Simulation summary

PBEsol run on L21 Co2FeSi, -0.5% biaxial strain in the (001) plane finished: atomic volume = 11 A^3/atom
PBE run on Li2NiCl4 (Cmmm) finished: magnetic moment per atom = 0.3 μB/atom
r2SCAN run on SbFeO2F2 (C2/c, #15), at 2 GPa finished: atomic volume = 13 A^3/atom [experiment: SbFeO2F2 (C2/c) at ambient pressure: volume = 13.15 Å³/atom (293 K, diffraction)]
GFN1-xTB (tight binding) run on ordered GaP0.5As0.5 (Pmn21, #31) finished: Debye temperature from elastic constants = 316.1 K
LAK run on PbZrBa2O6 (P4/mmm, #123) (remark: doubtful: it includes the strain energy of another functional's geometry) finished: formation energy from the elements = -2.7 eV per atom
PBEsol run on dicobalt silicide (P63/mmc, #194) finished: atomic volume = 10 A^3/atom [experiment: Co2Si (Pnma): volume = 10.89 Å³/atom (diffraction)]
r2SCAN run on ordered In0.5Ga0.5Sb0.25As0.75 (R3m, #160) finished: atomic volume = 27 A^3/atom
LDA run on WNbS3Se (P3m1, #156), +2% biaxial strain in the (0001) plane finished: density of electronic states g(E) within roughly 0.2 eV on either side of the Fermi level = 0.472 states/eV per atom